DFT results

- GaAlNP (Pmm2), +1% uniaxial strain along [100]: GGA-PBE longest N bond length in the first coordination shell 2.094 Å, average transverse strain -0.281 %
- Au8S (F-43m): GGA-PBEsol mean atomic volume 19 Å³/atom
- hcp gold: LAK mean density of states in a window of roughly ±0.2 eV centred on EF 0.275 states/eV per atom, Fermi velocity averaged over the Fermi surface 14.69 10⁵ m/s, E − E_fcc 3.18 meV/atom
- Ta3WSi2 (C2), +1.2% shear, axes [001] and [010]: LDA mean density of states in a window of roughly ±0.4 eV centred on EF 0.638 states/eV per atom
- TiZrCN (R3m): TPSS (remark: doubtful: it includes the strain energy of another functional's geometry) E_f -1.4 eV per atom
- aluminum (Fm-3m): GGA-PBE lattice parameter a 4.039 Å, ρ 2.721 g/cc, mean NN distance 2.856 Å [measured: a = 4.04 Å (fcc, 298 K), density = 2.7 g/cm³ (cubic, 293 K)]
- Hf2NbCN2 (Imm2): PET-MAD-S 1.6 (machine-learned potential) K0 221 GPa
- In2GaAlO6 (P-6m2), (0001) plane strained biaxially by -0.75%: r²SCAN me* 0.27 m₀
- cubic zinc sulfide, (111) plane strained biaxially by -1%: GGA-PBE theoretical minimum direct band gap 2.173 eV [measured: unstrained ZnS (β, F-43m): band gap = 3.6 eV (0 K)]
- Ti3Ta3Ru4Cu2 (P-3m1): r²SCAN+rVV10 (remark: doubtful: the average over energy may be far from the value at the Fermi level itself, and can even change the other way) mean density of states in a window of roughly ±0.4 eV centred on EF 0.507 states/eV per atom
- ordered Hf0.5Zr0.5O2 (Pc): PET-MAD-S 1.6 (machine-learned potential) mean atomic volume 11 Å³/atom
- HfZrN2 (P4/mmm): r²SCAN mean density of states in a window of roughly ±0.2 eV centred on EF 0.306 states/eV per atom, Fermi velocity averaged over the Fermi surface 10.27 10⁵ m/s
- VMoO5 (P4/n), +1.2% shear strain between [001] and [110]: LDA magnetic moment 0.1 μ_B/atom
- Ge2WCrTe6, sheet: GGA-PBEsol lattice parameter a 6.788 Å, mean NN distance 2.598 Å, distance between the outermost atomic planes 3.430 Å, minimum distance from W to its nearest neighbors 2.748 Å, longest W bond length in the first coordination shell 2.748 Å
- In4PAsSb2 (R3m): PBE+D3(BJ) (remark: doubtful) mean density of states in a window of roughly ±0.2 eV centred on EF 0.052 states/eV per atom
- NbPI (P-6m2): vdW-DF-cx (remark: without LO-TO splitting) highest-frequency Γ mode without LO–TO splitting 289 cm^-1
- CdI2-type tin diselenide, (0001) plane strained biaxially by -3%: rev-vdW-DF2 mean atomic volume 26 Å³/atom [measured: unstrained SnSe2 (P-3m1): volume = 25.74 Å³/atom (diffraction)]
- Pb2TiSnO6 (P4mm): GGA-PBEsol softest optical mode frequency at q = 0 (negative if unstable) -90.98 cm^-1, mean high-frequency relative permittivity 6.769, isotropically averaged refractive index n(λ → ∞) 2.602, double refraction (ne − no) -0.074
- MgPb (P4/mmm), (001) plane strained biaxially by +2.4%: GGA-PBE theoretical bandgap energy 0.0 eV
- MgCdWGeO6 (R3): r²SCAN ρ 6.542 g/cc, mean NN distance 1.948 Å, lattice parameter a 5.384 Å, c lattice constant 14.84 Å, average W-site bond length (6 nearest neighbors) 1.968 Å
- AuScHg2 (Fm-3m): GGA-PBEsol theoretical bandgap energy 0.0 eV
- ordered Ge1.5Si1.5N4 (R3), +4.5% shear, axes [0001] and [11-20]: GLLB-SC me* 0.34 m₀
- AsRuO3 (R3m), (0001) plane strained biaxially by -1.6%: LDA mean atomic volume 12 Å³/atom
- cubic barium zirconate: GGA-PBE K0 150 GPa
- rock-salt YTe (Fm-3m): WC mean density of states in a window of roughly ±0.2 eV centred on EF 0.555 states/eV per atom, Fermi velocity averaged over the Fermi surface 8.139 10⁵ m/s
- Ti6AlSiC4 (P-6m2): GGA-PBE mean atomic volume 12 Å³/atom
- ordered ZnS0.5Se0.5 (P3m1), (0001) plane strained biaxially by +2%: GGA-PBEsol me* 0.12 m₀
- CuInW2O8 (P2), uniaxial strain ε = +2% along [001]: GGA-PBE strain energy 2.418 meV/atom, uniaxial stress (+ tensile, − compressive) 3.245 GPa
- Zn4VGaO7 (C2/c): PBE+U maximum local spin moment 1.930 Bohr magnetons
- LaNiGa (P2_1/c): GGA-PBE lattice parameter a 6.092 Å, lattice parameter b 6.369 Å, c lattice constant 7.802 Å, angle between the a and c axes of the conventional cell 124.0 °
- ScInAl2N4 (P3m1): PBEsol0 theoretical minimum direct band gap 3.490 eV
- ordered In0.5Al0.5Sb (Cm): WC E_f 0.0 eV per atom